Within PBEsol, the (100) surface of LiTaO3 (space group Cmcm) (9.9 Å film) is found to have a calculated min. direct gap of 3.396 eV. When bulk LiTaO3 (R3c) is measured, the smallest direct gap is 4.9 eV (298 K). CdGeI4 (space group Pm) was studied in HSE06@PBE, where its calculated min. direct gap equals 2.965 eV. The (11-20) surface of GaAlNAs (space group R3m) (7.1 Å film) was studied in PBE, where its calculated min. direct gap equals 0.797 eV. Within r2SCAN+rVV10, SnHfO4(010) surface (space group Cmmm) (13.8 Å slab) is found to have a calculated min. direct gap of 2.547 eV. Within PBE, rhombohedral sodium metaniobate (space group R3c) is found to have a calculated min. direct gap of 2.683 eV. Experimentally, NaNbO3 (Pbcm) has a smallest direct gap of 4.45 eV (295 K, spectroscopic ellipsometry). 4H-zinc monosulfide(10-10) surface (space group P6_3mc) (13.3 Å slab) was studied in HSE06@PBE, where its calculated min. direct gap equals 2.979 eV. As measured, bulk ZnS (4H, P63mc) has a band gap of 3.85 eV. Within PBE0@PBE, BaCsI3(010) surface (space group Pnma) (5.2 Å slab) is found to have a calculated min. direct gap of 5.752 eV. Within PBEsol, a (111) film of Ag2O (about 11 Å thick, with S for the outermost O) is found to have a calculated min. direct gap of 0.628 eV.